formula; symmetry; case; functional; remark; result; lab value
Hf2Zr2CN3; R-3m, #166; (0001) in-plane biaxial strain of -1.5%; PET-OMat-S (machine-learned potential); -; cell volume per atom 12 Å³ per atom; -
AgGaSn; I4mm, #107; -; PET-OMat-S (machine-learned potential); -; formation energy 0.0 eV atom⁻¹; -
Sc5AlN6; C2/m; -; PET-OMAD-S+D3(BJ) (machine-learned potential); without LO-TO splitting; maximum zone-center phonon frequency (no LO-TO splitting) 716 cm-1; -
InGaAlP3; P3m1, #156; -; PBEsol; -; compression modulus 78 GPa; -
ordered Mg0.5Zn0.5O; R-3m, #166; [0001] axis strained uniaxially by -1.2%; PBE+D3; doubtful; hole conductivity effective mass (directional harmonic mean) 1.105 m₀; -
Si3Ge2Sn; Imm2, #44; (001) in-plane biaxial strain of -2.4%; GFN1-xTB (tight binding); -; cell volume per atom 24 Å³ per atom; -
HfSnSi2O8; Immm, #71; -; PBEsol; -; "ρ 6.638 g/cm^3; average nearest-neighbor distance ⟨d_NN⟩ 1.843 Å; a-axis lattice constant 5.879 Å; b-axis length 6.334 Å; c 6.467 Å; average nearest-neighbor distance at the 6-coordinate Hf site 2.043 Å"; -
Zn3GeO4; R3m, #160; (0001) in-plane biaxial strain of +1.5%, no out-of-plane cell relaxation; rev-vdW-DF2; doubtful: the gap is so narrow that the bands may be crossed or inverted; calculated smallest direct gap 0.653 eV; -
ScAlO3; R3c; -; PBEsol; -; static dielectric constant ε_0 15; -
ordered Mg0.2Zn0.8O; I-4, #82; -; r2SCAN; -; calculated smallest direct gap 1.668 eV; Mg0.2Zn0.8O (alloy, Fm-3m): smallest direct gap 4.73 eV (film, abstract says band gap)
HfSe2; P63/mmc, #194; -; LDA; doubtful; electronic density of states near the Fermi level (within about 0.2 eV) 0.188 states/eV per atom; -
Y2Sc2GaN5; R3m, #160; -; MACE-MPA-0 (machine-learned potential); -; cell volume per atom 12 Å³ per atom; -
MnVPSb; P3m1, #156; P = 2 GPa; PBEsol; -; cell volume per atom 15 Å³ per atom; -
TiTaAl4; Amm2, #38; -; PET-MAD-S 1.6 (machine-learned potential); without LO-TO splitting; maximum zone-center phonon frequency (no LO-TO splitting) 364 cm-1; -
C5Si; P3m1, #156; (0001) in-plane biaxial strain of +0.75%; PBEsol; -; "hole conductivity effective mass (directional harmonic mean) 0.524 m₀; E(ε) − E(0) 1.886 meV atom⁻¹; average in-plane normal stress (+ tensile, − compressive) 5.765 GPa"; -
PtCo2Ni; P3m1, #156; [1-100] axis strained uniaxially by -0.8%; MACE-MPA-0 (machine-learned potential); -; cell volume per atom 12 Å³ per atom; -
ZnVAsO6; Cm, #8; -; PET-OMat-S (machine-learned potential); -; lowest optical phonon frequency at Γ (imaginary shown as negative) 47.20 cm-1; -
CdS; P63mc, #186; fixed CdSe cell; PBEsol; -; compression modulus 33 GPa; unstrained CdS (hexagonal, P63mc): bulk modulus 59 GPa (polycrystal, 293 K)
cubic ZrN; -; (001) in-plane biaxial strain of +1.2%; rSCAN; -; "electronic density of states near the Fermi level (within about 0.2 eV) 0.329 states/eV per atom; average Fermi velocity 10.24 10⁵ m/s; E(ε) − E(0) 6.156 meV atom⁻¹; average in-plane normal stress (+ tensile, − compressive) 6.931 GPa"; -
CsW3O9; P6/mmm, #191; [0001] axis strained uniaxially by +1%; PBEsol; -; average transverse strain -0.078 %; -
Hf2WMo3N6; P3m1, #156; (0001) in-plane biaxial strain of -2.25%; PET-OMAD-S (machine-learned potential); -; "E(ε) − E(0) 17.78 meV atom⁻¹; average in-plane normal stress (+ tensile, − compressive) -13.10 GPa"; -
ordered NiGe0.5Si0.5; Pmn21, #31; -; PBEsol; -; "a-axis lattice constant 3.359 Å; b-axis length 5.257 Å; c 5.648 Å; ρ 7.263 g/cm^3; average nearest-neighbor distance ⟨d_NN⟩ 2.295 Å; minimum first-shell distance around Ni 2.256 Å"; -
SiO2; I4/mmm; +1.5% biaxial strain in the (001) plane; GLLB-SC; -; electron effective mass m* 0.63 m₀; SiO2 (amorphous): electron mass 0.5 m_e (film, tunnelling effective mass, thermally grown thin oxide, Fowler-Nordheim tunnelling)
face-centered cubic Nb; -; -; MACE-MPA-0 (machine-learned potential); -; cell volume per atom 19 Å³ per atom; Nb (Im-3m): volume 18.56 Å³/atom (diffraction)
Co4ZnPb; P-6m2, #187; -; PBEsol; -; calculated E_gap 0.0 eV; -
ZnGaAlSe4; I-4; at 1 GPa; r2SCAN; -; volumetric strain -2.131 %; -
Ti4CN3; Pmmm, #47; (010) in-plane biaxial strain of -3%; PET-MAD-S 1.6 (machine-learned potential); -; "E(ε) − E(0) 36.51 meV atom⁻¹; average in-plane normal stress (+ tensile, − compressive) -21.59 GPa"; -
wurtzite InSb; P63mc, #186; -; MACE-MPA-0 (machine-learned potential); -; cell volume per atom 36 Å³ per atom; InSb (F-43m): volume 34.12 Å³/atom (diffraction)
CoCu3; R-3m; -; EAM (force field); -; "G_Hill 53.68 GPa; isotropic Young's modulus in the Voigt–Reuss–Hill (VRH) scheme 142.1 GPa; c11 233.8 GPa; c12 99.88 GPa; c13 75.72 GPa; c33 238.9 GPa"; -
WS2; -; sheet, +3% uniaxial strain along a shortest lattice vector; LDA; -; VBM depth below vacuum 5.8 eV; -
In2GeSiO7; Cm, #8; -; PBE; doubtful: it includes the strain energy of another functional's geometry; formation energy -1.9 eV atom⁻¹; -
α-GaPO4; -; -; LDA; -; electron effective mass m* 0.51 m₀; -